Computed values

formula	symmetry	functional	remark	result	lab value
Ag	Fm-3m	r2SCAN meta-GGA	metallic, and in good metals electrons carry most of the heat	electronic thermal conductivity by Wiedemann Franz at 300 K 410 W/(m K); bulk over shear modulus 3.49; longitudinal sound speed 3.72 km/s; transverse sound speed 1.69 km/s; mean sound speed 1.91 km/s; Debye temperature 220 K; minimum lattice thermal conductivity 0.59 W/(m K)	longitudinal speed of sound 3650 m/s (298 K), transverse speed of sound 1690 m/s (fcc), mean speed of sound 1.817 km/s (Debye average of CRC Handbook measured speeds), Debye temperature 215 K (representative value)
La2Mg4NiCu	Amm2	r2SCAN meta-GGA	metallic, and in good metals electrons carry most of the heat	electronic thermal conductivity by Wiedemann Franz at 300 K 17 W/(m K); bulk over shear modulus 1.89; longitudinal sound speed 4.37 km/s; transverse sound speed 2.43 km/s; mean sound speed 2.71 km/s; Debye temperature 284 K; minimum lattice thermal conductivity 0.64 W/(m K)	-
PrOs2Si2	I4/mmm	r2SCAN meta-GGA	metallic, and in good metals electrons carry most of the heat	electronic thermal conductivity by Wiedemann Franz at 300 K 47 W/(m K); bulk over shear modulus 1.61; longitudinal sound speed 5.03 km/s; transverse sound speed 2.93 km/s; mean sound speed 3.25 km/s; Debye temperature 372 K; minimum lattice thermal conductivity 0.90 W/(m K)	-
BaZn2Al2	I4/mmm	r2SCAN meta-GGA	metallic, and in good metals electrons carry most of the heat	electronic thermal conductivity by Wiedemann Franz at 300 K (PBEsol) 41 W/(m K); bulk over shear modulus 1.72; longitudinal sound speed 4.43 km/s; transverse sound speed 2.54 km/s; mean sound speed 2.82 km/s; Debye temperature 296 K; minimum lattice thermal conductivity 0.66 W/(m K)	-
LaAuZnAl2	I-4m2	r2SCAN meta-GGA	metallic, and in good metals electrons carry most of the heat	electronic thermal conductivity by Wiedemann Franz at 300 K 43 W/(m K); bulk over shear modulus 2.17; longitudinal sound speed 4.40 km/s; transverse sound speed 2.35 km/s; mean sound speed 2.62 km/s; Debye temperature 285 K; minimum lattice thermal conductivity 0.67 W/(m K)	-
Zr5Ag	P4/mmm	r2SCAN meta-GGA	metallic, and in good metals electrons carry most of the heat	electronic thermal conductivity by Wiedemann Franz at 300 K 10 W/(m K); bulk over shear modulus 2.40; longitudinal sound speed 4.60 km/s; transverse sound speed 2.38 km/s; mean sound speed 2.66 km/s; Debye temperature 282 K; minimum lattice thermal conductivity 0.66 W/(m K)	-
Sc4C2SbTe	P-6m2	r2SCAN meta-GGA	metallic, and in good metals electrons carry most of the heat	electronic thermal conductivity by Wiedemann Franz at 300 K (PBEsol) 24 W/(m K); bulk over shear modulus 1.69; longitudinal sound speed 6.05 km/s; transverse sound speed 3.48 km/s; mean sound speed 3.86 km/s; Debye temperature 438 K; minimum lattice thermal conductivity 1.0 W/(m K)	-
MoPt2	Immm	r2SCAN meta-GGA	metallic, and in good metals electrons carry most of the heat	electronic thermal conductivity by Wiedemann Franz at 300 K (PBEsol + spin-orbit coupling) 44 W/(m K); bulk over shear modulus 2.04; longitudinal sound speed 5.25 km/s; transverse sound speed 2.86 km/s; mean sound speed 3.19 km/s; Debye temperature 384 K; minimum lattice thermal conductivity 1.0 W/(m K)	-
La5AsS4	I4/mmm	r2SCAN+rVV10	metallic, and in good metals electrons carry most of the heat	electronic thermal conductivity by Wiedemann Franz at 300 K (r2SCAN) 34 W/(m K); bulk over shear modulus 1.88; longitudinal sound speed 5.00 km/s; transverse sound speed 2.79 km/s; mean sound speed 3.11 km/s; Debye temperature 312 K; minimum lattice thermal conductivity 0.67 W/(m K)	-
NiRh4Zn5	P4/mmm	r2SCAN meta-GGA	metallic, and in good metals electrons carry most of the heat	electronic thermal conductivity by Wiedemann Franz at 300 K 130 W/(m K); bulk over shear modulus 2.33; longitudinal sound speed 5.42 km/s; transverse sound speed 2.83 km/s; mean sound speed 3.17 km/s; Debye temperature 401 K; minimum lattice thermal conductivity 1.1 W/(m K)	-
MgZrNi2	Fm-3m	r2SCAN meta-GGA	metallic, and in good metals electrons carry most of the heat	electronic thermal conductivity by Wiedemann Franz at 300 K 41 W/(m K); bulk over shear modulus 2.27; longitudinal sound speed 5.61 km/s; transverse sound speed 2.96 km/s; mean sound speed 3.31 km/s; Debye temperature 400 K; minimum lattice thermal conductivity 1.1 W/(m K)	-
LaMg2Pt2	I4/mmm	r2SCAN meta-GGA	metallic, and in good metals electrons carry most of the heat	electronic thermal conductivity by Wiedemann Franz at 300 K 54 W/(m K); bulk over shear modulus 3.93; longitudinal sound speed 3.67 km/s; transverse sound speed 1.60 km/s; mean sound speed 1.81 km/s; Debye temperature 195 K; minimum lattice thermal conductivity 0.50 W/(m K)	-
TiIrAl5	P4/mmm	r2SCAN meta-GGA	metallic, and in good metals electrons carry most of the heat	electronic thermal conductivity by Wiedemann Franz at 300 K 38 W/(m K); bulk over shear modulus 1.77; longitudinal sound speed 6.39 km/s; transverse sound speed 3.63 km/s; mean sound speed 4.03 km/s; Debye temperature 475 K; minimum lattice thermal conductivity 1.2 W/(m K)	-
LaCu5	F-43m	r2SCAN meta-GGA	metallic, and in good metals electrons carry most of the heat	electronic thermal conductivity by Wiedemann Franz at 300 K 25 W/(m K); bulk over shear modulus 4.07; longitudinal sound speed 4.12 km/s; transverse sound speed 1.77 km/s; mean sound speed 2.00 km/s; Debye temperature 241 K; minimum lattice thermal conductivity 0.69 W/(m K)	LaCu5 (Haucke compound, P6/mmm): Debye temperature 258.9 K (polycrystal, calorimetric, low-temperature calorimetry)
MnFeB2	Amm2	r2SCAN meta-GGA	metallic, and in good metals electrons carry most of the heat	electronic thermal conductivity by Wiedemann Franz at 300 K (PBEsol) 33 W/(m K); bulk over shear modulus 1.28; longitudinal sound speed 8.59 km/s; transverse sound speed 5.32 km/s; mean sound speed 5.87 km/s; Debye temperature 863 K; minimum lattice thermal conductivity 2.6 W/(m K)	-
Zr3C2	P-3m1	r2SCAN meta-GGA	metallic, and in good metals electrons carry most of the heat	electronic thermal conductivity by Wiedemann Franz at 300 K 19 W/(m K); bulk over shear modulus 2.65; longitudinal sound speed 5.92 km/s; transverse sound speed 2.97 km/s; mean sound speed 3.33 km/s; Debye temperature 395 K; minimum lattice thermal conductivity 1.0 W/(m K)	-
Ru7B3	P63mc	r2SCAN meta-GGA	metallic, and in good metals electrons carry most of the heat	electronic thermal conductivity by Wiedemann Franz at 300 K 5.3 W/(m K); bulk over shear modulus 2.70; longitudinal sound speed 6.57 km/s; transverse sound speed 3.27 km/s; mean sound speed 3.67 km/s; Debye temperature 486 K; minimum lattice thermal conductivity 1.4 W/(m K)	Debye temperature 470.2 K (polycrystal, calorimetric, T^3 term of low-temperature specific heat)
Li2MgIn	Fm-3m	r2SCAN meta-GGA	metallic, and in good metals electrons carry most of the heat	electronic thermal conductivity by Wiedemann Franz at 300 K 82 W/(m K); bulk over shear modulus 1.37; longitudinal sound speed 4.39 km/s; transverse sound speed 2.67 km/s; mean sound speed 2.95 km/s; Debye temperature 332 K; minimum lattice thermal conductivity 0.77 W/(m K)	-
V4ZnAlC2	P-6m2	r2SCAN meta-GGA	metallic, and in good metals electrons carry most of the heat	electronic thermal conductivity by Wiedemann Franz at 300 K 15 W/(m K); bulk over shear modulus 1.49; longitudinal sound speed 7.73 km/s; transverse sound speed 4.60 km/s; mean sound speed 5.09 km/s; Debye temperature 665 K; minimum lattice thermal conductivity 1.8 W/(m K)	-
YNiP	P63/mmc	r2SCAN meta-GGA	metallic, and in good metals electrons carry most of the heat	electronic thermal conductivity by Wiedemann Franz at 300 K 27 W/(m K); bulk over shear modulus 1.96; longitudinal sound speed 6.15 km/s; transverse sound speed 3.39 km/s; mean sound speed 3.78 km/s; Debye temperature 438 K; minimum lattice thermal conductivity 1.1 W/(m K)	-
MoP2	C2/m	r2SCAN meta-GGA	metallic, and in good metals electrons carry most of the heat	electronic thermal conductivity by Wiedemann Franz at 300 K 15 W/(m K); bulk over shear modulus 1.48; longitudinal sound speed 7.69 km/s; transverse sound speed 4.58 km/s; mean sound speed 5.07 km/s; Debye temperature 617 K; minimum lattice thermal conductivity 1.6 W/(m K)	-
ZrTaAlC	P63mc	r2SCAN meta-GGA	metallic, and in good metals electrons carry most of the heat	electronic thermal conductivity by Wiedemann Franz at 300 K 40 W/(m K); bulk over shear modulus 1.41; longitudinal sound speed 6.29 km/s; transverse sound speed 3.80 km/s; mean sound speed 4.20 km/s; Debye temperature 500 K; minimum lattice thermal conductivity 1.2 W/(m K)	-
Ti3GeO	Cmcm	r2SCAN meta-GGA	metallic, and in good metals electrons carry most of the heat	electronic thermal conductivity by Wiedemann Franz at 300 K 15 W/(m K); bulk over shear modulus 2.04; longitudinal sound speed 7.09 km/s; transverse sound speed 3.86 km/s; mean sound speed 4.30 km/s; Debye temperature 541 K; minimum lattice thermal conductivity 1.5 W/(m K)	-
Ba4ZnIn	P4/mmm	r2SCAN+rVV10	metallic, and in good metals electrons carry most of the heat	electronic thermal conductivity by Wiedemann Franz at 300 K (r2SCAN) 15 W/(m K); bulk over shear modulus 1.63; longitudinal sound speed 2.49 km/s; transverse sound speed 1.45 km/s; mean sound speed 1.61 km/s; Debye temperature 135 K; minimum lattice thermal conductivity 0.24 W/(m K)	-
ThRu3C	Pm-3m	r2SCAN meta-GGA	metallic, and in good metals electrons carry most of the heat	electronic thermal conductivity by Wiedemann Franz at 300 K 64 W/(m K); bulk over shear modulus 2.12; longitudinal sound speed 5.61 km/s; transverse sound speed 3.02 km/s; mean sound speed 3.37 km/s; Debye temperature 408 K; minimum lattice thermal conductivity 1.1 W/(m K)	-
Y3AlC3	Pmma	r2SCAN+rVV10	metallic, and in good metals electrons carry most of the heat	electronic thermal conductivity by Wiedemann Franz at 300 K (r2SCAN) 22 W/(m K); bulk over shear modulus 1.61; longitudinal sound speed 6.09 km/s; transverse sound speed 3.55 km/s; mean sound speed 3.94 km/s; Debye temperature 449 K; minimum lattice thermal conductivity 1.1 W/(m K)	-
CaLa3Mg2	P4/mmm	r2SCAN meta-GGA	metallic, and in good metals electrons carry most of the heat	electronic thermal conductivity by Wiedemann Franz at 300 K (PBEsol) 13 W/(m K); bulk over shear modulus 1.53; longitudinal sound speed 3.59 km/s; transverse sound speed 2.12 km/s; mean sound speed 2.35 km/s; Debye temperature 215 K; minimum lattice thermal conductivity 0.41 W/(m K)	-
TaNi2TeSe	Pnma	r2SCAN+rVV10	metallic, and in good metals electrons carry most of the heat	electronic thermal conductivity by Wiedemann Franz at 300 K (r2SCAN) 10 W/(m K); bulk over shear modulus 2.06; longitudinal sound speed 3.18 km/s; transverse sound speed 1.73 km/s; mean sound speed 1.93 km/s; Debye temperature 217 K; minimum lattice thermal conductivity 0.53 W/(m K)	-
VRh2Pt	P4/mmm	r2SCAN meta-GGA	metallic, and in good metals electrons carry most of the heat	electronic thermal conductivity by Wiedemann Franz at 300 K 38 W/(m K); bulk over shear modulus 1.74; longitudinal sound speed 5.89 km/s; transverse sound speed 3.36 km/s; mean sound speed 3.73 km/s; Debye temperature 463 K; minimum lattice thermal conductivity 1.2 W/(m K)	-
LaRh2Si2N	I4/mmm	r2SCAN meta-GGA	metallic, and in good metals electrons carry most of the heat	electronic thermal conductivity by Wiedemann Franz at 300 K 25 W/(m K); bulk over shear modulus 2.20; longitudinal sound speed 6.28 km/s; transverse sound speed 3.34 km/s; mean sound speed 3.73 km/s; Debye temperature 442 K; minimum lattice thermal conductivity 1.1 W/(m K)	-
CuAu2	I4/mmm	r2SCAN meta-GGA	metallic, and in good metals electrons carry most of the heat	electronic thermal conductivity by Wiedemann Franz at 300 K 210 W/(m K); bulk over shear modulus 5.66; longitudinal sound speed 3.41 km/s; transverse sound speed 1.29 km/s; mean sound speed 1.47 km/s; Debye temperature 175 K; minimum lattice thermal conductivity 0.54 W/(m K)	-
Mg3FeAl9Si5	P-62m	r2SCAN meta-GGA	metallic, and in good metals electrons carry most of the heat	electronic thermal conductivity by Wiedemann Franz at 300 K 15 W/(m K); bulk over shear modulus 1.69; longitudinal sound speed 7.49 km/s; transverse sound speed 4.31 km/s; mean sound speed 4.79 km/s; Debye temperature 561 K; minimum lattice thermal conductivity 1.4 W/(m K)	-